First-principles data

GGA-PBEsol predicts that SnGe2SiO8 (Immm) has a theoretical density of 6.006 g cm⁻³, a nearest-neighbor distance averaged over all atoms of 1.860 angstrom, a unit cell dimension a of 6.247 angstrom, a lattice parameter b of 6.364 angstrom and a c of 11.69 angstrom.

PBE+D3(BJ) predicts that VSe2 (P-3m1, No. 164) (remark: not the ground state) has a theoretical density of 6.149 g cm⁻³, a nearest-neighbor distance averaged over all atoms of 2.471 angstrom, a unit cell dimension a of 3.300 angstrom, a c of 5.980 angstrom and an average V-site bond length (6 nearest neighbors) of 2.471 angstrom. Measurements on VSe2 (P-3m1) find a = 3.355, c = 6.134 Å (CdI2 type).

r2SCAN+D3(BJ) gives alpha-BeCl2 (Ibam, No. 72) a theoretical density of 2.049 g cm⁻³, a nearest-neighbor distance averaged over all atoms of 2.026 angstrom, a lattice parameter b of 9.684 angstrom, a c of 5.201 angstrom and an average Cl-site bond length (2 nearest neighbors) of 2.026 angstrom. In the lab, BeCl2 (Ibam) shows a density of 1.9 g/cm³ (orthorhombic, 298 K) and a = 5.285, b = 9.807, c = 5.227 Å (diffraction, on the paper's own axes).

GGA-PBEsol predicts that TiSiO4 (Pmc21) has a theoretical density of 2.067 g cm⁻³, a nearest-neighbor distance averaged over all atoms of 1.683 angstrom, a unit cell dimension a of 5.630 angstrom, a lattice parameter b of 7.634 angstrom, a c of 5.231 angstrom and an average Ti-site bond length (4 nearest neighbors) of 1.803 angstrom.

r²SCAN gives rock-salt KF (+2.4% biaxial strain in the (001) plane) a theoretical density of 2.470 g cm⁻³, a nearest-neighbor distance averaged over all atoms of 2.636 angstrom, a minimum first-shell coordination distance d_min of F of 2.636 angstrom, a distance from F to its farthest first-shell neighbor of 2.722 angstrom and a strain component in the direction normal to (001) of -0.825 %. In the lab, unstrained KF (NaCl structure, Fm-3m) shows a density of 2.524 g/cm³.

GGA-PBE gives CsCl-type YAg a theoretical density of 6.757 g cm⁻³, a nearest-neighbor distance averaged over all atoms of 3.155 angstrom, a unit cell dimension a of 3.643 angstrom and an average Y-site bond length (8 nearest neighbors) of 3.155 angstrom. In experiments on it, a = 3.62 Å (CsCl type, 298 K).

GGA-PBEsol gives MnSnTa2O8 (C2/m, No. 12) (spins alternating (110) planes) a theoretical density of 6.396 g cm⁻³ and a nearest-neighbor distance averaged over all atoms of 1.879 angstrom. As measured, MnSnTa2O8 (wodginite, C2/c) has a density of 7.69 g/cm³ (single crystal, natural mineral).

GGA-PBEsol gives defect chalcopyrite ZnGa2S4 (I-4, No. 82) a theoretical density of 3.880 g cm⁻³, a unit cell dimension a of 5.255 angstrom and a c of 10.32 angstrom. In experiments on ZnGa2S4 (I-4), the density is 3.8 g/cm³ (defect chalcopyrite, structure assignment uncertain) and a = 5.274, c = 10.44 Å (defect chalcopyrite, 298 K, structure uncertain).

GGA-PBEsol gives ordered Sn0.5Si0.5O2 (P321, No. 150) a theoretical density of 2.965 g cm⁻³, a nearest-neighbor distance averaged over all atoms of 1.751 angstrom, a unit cell dimension a of 5.336 angstrom, a c of 9.576 angstrom and an average Sn-site bond length (4 nearest neighbors) of 1.933 angstrom.

rVV10 predicts that Pt3S4Se2 (P-3m1, No. 164) has a theoretical density of 8.009 g cm⁻³, a nearest-neighbor distance averaged over all atoms of 2.472 angstrom, a unit cell dimension a of 3.685 angstrom, a c of 15.36 angstrom and an average Pt-site bond length (6 nearest neighbors) of 2.480 angstrom.

GGA-PBEsol predicts that aragonite (CaCO3) has a theoretical density of 2.987 g cm⁻³, a nearest-neighbor distance averaged over all atoms of 1.511 angstrom, a unit cell dimension a of 5.658 angstrom, a lattice parameter b of 4.953 angstrom, a c of 7.943 angstrom and an average Ca-site bond length (12 nearest neighbors) of 2.611 angstrom. Experiment gives CaCO3 (Pnma) a density of 3 g/cm³ (aragonite, listed as specific gravity) and a = 5.743, b = 4.962, c = 7.969 Å (diffraction, on the paper's own axes).

GGA-PBEsol predicts that shandite (Ni3Pb2S2) has a theoretical density of 9.053 g cm⁻³, a nearest-neighbor distance averaged over all atoms of 2.337 angstrom, a unit cell dimension a of 5.556 angstrom, a c of 13.48 angstrom and an average Ni-site bond length (2 nearest neighbors) of 2.164 angstrom. Measurements on Ni3Pb2S2 (R-3m) find a density of 8.72 g/cm³ (shandite) and a = 5.591 Å (powder X-ray diffraction).

GGA-PBEsol predicts that LiAlPtSn (F-43m, No. 216) has a theoretical density of 9.010 g cm⁻³, a nearest-neighbor distance averaged over all atoms of 2.751 angstrom, a unit cell dimension a of 6.352 angstrom and an average Al-site bond length (8 nearest neighbors) of 2.751 angstrom.

GGA-PBEsol predicts that ordered Cd0.875Zn0.125Te (P3m1, No. 156) has a theoretical density of 5.813 g cm⁻³, a nearest-neighbor distance averaged over all atoms of 2.776 angstrom, a unit cell dimension a of 4.545 angstrom, a c of 29.91 angstrom and an average Te-site bond length (4 nearest neighbors) of 2.791 angstrom.

GGA-PBEsol gives CdSc2O4 (R3m, No. 160) a theoretical density of 4.755 g cm⁻³, a nearest-neighbor distance averaged over all atoms of 2.059 angstrom, a unit cell dimension a of 6.316 angstrom, a c of 16.15 angstrom and a mean first-shell distance at the Sc site of 2.092 angstrom.

GGA-PBEsol gives 3R-CuAlO2 a theoretical density of 5.135 g cm⁻³, a nearest-neighbor distance averaged over all atoms of 1.865 angstrom, a unit cell dimension a of 2.850 angstrom, a c of 16.90 angstrom and an average Al-site bond length (6 nearest neighbors) of 1.908 angstrom. Experiment gives it a density of 5.104 g/cm³ (rhombohedral, X-ray) and a = 2.857, c = 16.939 Å (delafossite).